First-principles data

DFT-HSE06 gives a (010) film of VNi2Ge (about 8 Å thick (on the ordered crystal's own axes), with Co for the outermost Ni) a calculated E_gap of 0.00 eV.
DFT-HSE06 predicts that a (11-20) film of RbNaTlBi (about 11 Å thick (on the ordered crystal's own axes)) has a calculated E_gap of 0.98 eV.
optB88-vdW gives Y3PdAg2 (P4/mmm) a calculated E_gap of 0.00 eV.
DFT-HSE06 gives the Cd3S2Te(10-10) surface (P6_3mc) (3.7 Å film) a calculated E_gap of 2.22 eV.
TASK gives the (110) surface of magnesium zinc nitride Mg2ZnN2 (I4/mmm) (13.3 Å film) a calculated E_gap of 1.57 eV.
HISS gives the gold gallium tin antimonide Au4GaSnSb2 (I4/mmm) a calculated E_gap of 0.00 eV.
DFT-r2SCAN predicts that the intermetallic Fe2Co2PtNi(11-20) surface (P-3m1) (8.1 Å film) has a calculated E_gap of 0.00 eV.
DFT-HSE06 gives the (001) surface of Pd8AuZn2 (C2/m) (11.8 Å film) a calculated E_gap of 0.00 eV.
DFT-HSE06 predicts that Li2RaGeTe3Se (Cm) has a calculated E_gap of 1.31 eV.
DFT-HSE06 predicts that a sheet of Ca2MnBr6 (C2/m) (1 layer) has a calculated E_gap of 4.69 eV.
DFT-r2SCAN predicts that BaSrNiPtPb6 (Amm2) has a calculated E_gap of 0.00 eV.
DFT-r2SCAN gives the intermetallic YHf2Rh3(101) surface (P4/mmm) (9.2 Å film) a calculated E_gap of 0.00 eV.
DFT-HSE06 predicts that the (11-20) surface of ScAuSi (P-6m2) (6.3 Å film) has a calculated E_gap of 0.00 eV.
DFT-HSE06 predicts that the intermetallic HfPdCu(110) surface (P4/mmm) (4.7 Å film) has a calculated E_gap of 0.00 eV.
DFT-PBEsol predicts that intermetallic Sc2RuPd (P4/mmm) has a calculated E_gap of 0.00 eV.
HISS predicts that intermetallic Zr6IrCu5 (Cmmm) has a calculated E_gap of 0.00 eV.
rVV10 gives Pt5Se7Te3 (Cm) a calculated E_gap of 0.00 eV.
HSE12 predicts that the Cs2IrCl4Br2(100) surface (I4/mmm) (7.4 Å film) (remark: doubtful: the cells may be in different spin or electronic states, so their differences needn't come from the stated change) has a calculated E_gap of 1.78 eV.
HSE03 gives Ga2Al3PSb3As (C2) a calculated E_gap of 1.06 eV.
DFT-HSE06 predicts that intermetallic YAl (Pm-3m) has a calculated E_gap of 0.00 eV.
DFT-HSE06 predicts that the intermetallic MgIn6Sn2(11-20) surface (P-3m1) (10.3 Å film) has a calculated E_gap of 0.00 eV.
DFT-PBEsol predicts that Po4S5O3 (P-43m) has a calculated E_gap of 0.00 eV.
DFT-r2SCAN predicts that CsHBr2 (I4/mcm) has a calculated E_gap of 5.25 eV.
revTPSS predicts that the tantalum niobium molybdenum arsenide TaNb2MoAs8 (Pm) has a calculated E_gap of 0.00 eV.
DFT-PBEsol predicts that Zn2PAs3 (Cmc2_1) has a calculated E_gap of 0.16 eV.
r²SCAN+D4 predicts that the (11-20) surface of mercury zinc oxide HgZnO2 (R-3m) (4.8 Å film) has a calculated E_gap of 1.67 eV.
DFT-HSE06 gives a (010)-oriented film of intermetallic ScHfAu4 (about 9 Å thick ({100} on the underlying tetragonal axes), with Hg for the outermost Au) a calculated E_gap of 0.00 eV.
DFT-HSE06 gives intermetallic Y3Pt2Ni (P2_1/m) a calculated E_gap of 0.00 eV.
WC gives Ag2CdSiS3Se (Cm) a calculated E_gap of 0.84 eV.
SCAN+rVV10 predicts that the hexagonal Be3N2(10-10) surface (7.4 Å film) has a calculated E_gap of 3.18 eV. Measurements on Be3N2 (Ia-3) find a band gap of 3.8 eV (film, ellipsometry).
SOGGA gives the intermetallic Ti2NbPd(110) surface (P4/mmm) (6.7 Å film) a calculated E_gap of 0.00 eV.
DFT-HSE06 predicts that the (100) surface of Sn2GeSiO8 (Imm2) (9.7 Å film) has a calculated E_gap of 3.15 eV.